Calculated properties

Calculations on tetragonal AlBi₂GaSn (P4₂/mmc, tetragonal) with AM05 yield an E_f of 0.1 eV atom⁻¹. Calculations on Ni2Co3Pd2 (C2/m) with MACE-MPA-0 (machine-learned potential) yield an atomic volume of 12 Å³/atom. Calculations on tetragonal O₅PV (P4/nmm, tetragonal) (started as P4/n) with LAK yield an atomic volume of 11 Å³/atom. Experimentally, O5PV (Pnma) has a volume of 11.87 Å³/atom (diffraction). Calculations on hexagonal C₃GaNb₄ (P6₃/mmc, hexagonal) with DFT (PBEsol) yield an average DOS within approximately ±0.4 eV of the Fermi level of 0.305 states/eV per atom.